Fe5CoPd2Ni2 [P4/mmm]
functional: r2SCAN meta-GGA
density of states within about 0.2 eV of the Fermi level: 0.630 states/eV per atom
spin polarisation near the Fermi level: -57.20 %
largest spin moment on one atom: 3.258 μB

VWS2Se2 [P-3m1]
functional: DFT-LDA
density of states within about 0.4 eV of the Fermi level: 0.420 states/eV per atom
spin polarisation near the Fermi level: -1.26 %
largest spin moment on one atom: 0.163 μB

Nb15Al [Pm-3m]
functional: r2SCAN meta-GGA
density: 8.255 g/cm³
mean distance to the nearest neighbour: 2.840 Å
lattice constant a: 6.587 Å
mean distance from the Al site to its 14 nearest neighbours: 3.055 Å

YLiGa [C2/m]
functional: r²SCAN+rVV10
volume: 20.5 Å³/atom

ScNiCr2O6 [R3]
functional: r2SCAN meta-GGA
remark: not the ground state
formation energy: -2.41 eV/atom

Ti6Fe2Co3Ir [I4mm], biaxial ε∥ = -4.5%, (110) plane
functional: r2SCAN meta-GGA
remark: doubtful
volume: 12.9 Å³/atom

CaAg2S2 [P-3m1]
functional: HSE06 hybrid DFT
computed smallest direct gap: 1.868 eV
hole mass (harmonic mean over directions): 0.469 m_e
median energy of the optical transitions: 6.632 eV

ludlockite PbFe4As10O22
functional: HISS
remark: not the ground state
largest spin moment on one atom: 4.272 μB

MgSnB4 [P6/mmm]
functional: r²SCAN+D3(BJ)
remark: doubtful: it includes the strain energy of another functional's geometry
formation energy: 0.25 eV/atom

Au5Sn [R32]
functional: r2SCAN meta-GGA
remark: doubtful: the k-mesh, or the interpolation on it, may be too coarse
density of states within about 0.2 eV of the Fermi level: 0.266 states/eV per atom

chalcopyrite CdSnAs2, biaxial ε∥ = -1.5%, (001) plane
functional: mBEEF
volume: 28.2 Å³/atom

Na2AlH5 [P4/mmm]
functional: AM05
volume: 12.5 Å³/atom

RuPtAl2 [P4/mmm]
functional: PET-OMat-S (machine-learned potential)
elastic constant C44: 109.1 GPa
Poisson's ratio (Hill average): 0.270
longitudinal speed of sound in a polycrystal: 5.653 km/s
transverse speed of sound in a polycrystal: 3.174 km/s
elastic Debye temperature: 437.1 K

W4BC [P2/c], biaxial ε∥ = +0.75%, (100) plane
functional: OFR2
computed band gap: 0.00 eV

C7H3F2N [P21/m]
functional: r²SCAN+D3(BJ)-ATM
mean electron effective mass: 2.49 m_e

Zn3SiGe2C3S3 [P31c]
functional: DFT-LDA
computed band gap: 1.37 eV

ordered SrZn2Ge0.5Si1.5 [P-4m2]
functional: rSCAN
remark: doubtful: it includes the strain energy of another functional's geometry
formation energy: -0.33 eV/atom

C18H12N2O2 [C2]
functional: r²SCAN+D3(BJ)
volume: 9.9 Å³/atom

HfZrCN [P4mm]
functional: DFT-LDA
computed band gap: 0.00 eV

Nd2NiO4 [I4/mmm]
functional: r2SCAN meta-GGA
formation energy: -2.84 eV/atom

CaMn2C2 [Fddd], spin polarization neglected
functional: optB88-vdW
remark: doubtful: it includes the strain energy of another functional's geometry
energy relative to the ferromagnetic start: 40.19 meV per Mn atom

Na3SbO4 [P-43n]
functional: MACE-MPA-0 (machine-learned potential)
volume: 15.6 Å³/atom
lab value: Na3SbO4 (P2/c): volume 12.21 Å³/atom (diffraction)

Zr2Te [Cmcm]
functional: PET-OMat-S (machine-learned potential)
formation energy: -0.49 eV/atom

L12 CoPt3, [110] axis strained uniaxially by -1.5%
functional: r2SCAN meta-GGA
volume: 14.4 Å³/atom
lab value: unstrained CoPt3 (Pm-3m): volume 14.06 Å³/atom (diffraction)